Calculated properties

Task: estimate the r²SCAN result for tetragonal Hf5Zr2C7 (#139).
Answer: a-axis lattice constant 3.297 Å and c-axis length 32.61 Å

Q: What does r²SCAN give for tetragonal CaCd3O4 (#123)?
A: The a-axis lattice constant is 3.361 Å and the c-axis length is 9.443 Å.

Q: What does r²SCAN give for monoclinic SrMg8Zn4 (#12)?
A: The a-axis lattice constant is 11.30 Å, the b-axis length is 9.803 Å and the c-axis length is 5.621 Å.

Task: estimate the r²SCAN result for Nb6RuIn (Pm-3).
Answer: a-axis lattice constant 5.218 Å

Task: estimate the r²SCAN result for V substituting for Po in Rb2PoCl6 (I4/m) (1 in 4).
Answer: a-axis lattice constant 7.205 Å, c-axis length 10.54 Å, ⟨d_NN⟩ (dopant site, 6-fold coordination) 2.321 Å and per-atom volume change ΔV/V_0 -3.241 %

Task: estimate the r²SCAN result for RuPt (P-6m2).
Answer: a-axis lattice constant 2.754 Å, c-axis length 4.406 Å, density 16.99 g/cm^3, average nearest-neighbor distance 2.717 Å and shortest nearest-neighbor distance 2.717 Å

Q: What does GGA-PBEsol give for the Ti_Pt defect (site 2 of 2) in tetragonal FePt3 (#123) (sublattice concentration 1/24)?
A: The a-axis lattice constant is 3.864 Å, the c-axis length is 3.828 Å, the ⟨d_NN⟩ (dopant site, 12-fold coordination) is 2.703 Å and the per-atom volume change ΔV/V_0 is -0.186 %.

Task: estimate the GGA-PBEsol result for the Mn_Cu defect (site 3 of 3) in orthorhombic Pt2Cu5Zn (#55) (sublattice concentration 1/20).
Answer: a-axis lattice constant 5.235 Å, b-axis length 10.47 Å, c-axis length 3.669 Å, ⟨d_NN⟩ (dopant site, 12-fold coordination) 2.621 Å and per-atom volume change ΔV/V_0 0.545 %

Q: What does r²SCAN give for rhombohedral Zr2Ti2C3N (#166)?
A: The a-axis lattice constant is 3.190 Å, the c-axis length is 31.24 Å, the density is 5.939 g/cm^3, the average nearest-neighbor distance is 2.226 Å and the shortest nearest-neighbor distance is 2.176 Å.

Q: What does GGA-PBEsol give for cubic Mn2FeGa (#225)?
A: The a-axis lattice constant is 5.771 Å.

Task: estimate the r²SCAN result for N substituting for O (next to 2 Cd and 2 Zn) in MgCdZnO3 (P-4m2) (1 in 24).
Answer: a-axis lattice constant 3.321 Å, c-axis length 14.33 Å, ⟨d_NN⟩ (dopant site, 4-fold coordination) 2.086 Å and per-atom volume change ΔV/V_0 0.123 %

Experiment gives NaSe (P63/mmc) a = 4.685, c = 10.53 Å (X-ray rotation and powder photographs) and a density of 3.35 g/cm³ (Li2O2 type).
Q: What does GGA-PBEsol give for hexagonal NaSe (#194)?
A: The a-axis lattice constant is 4.653 Å, the c-axis length is 10.52 Å, the density is 3.435 g/cm^3, the average nearest-neighbor distance is 2.724 Å and the ⟨d_NN⟩ for Se is 2.456 Å.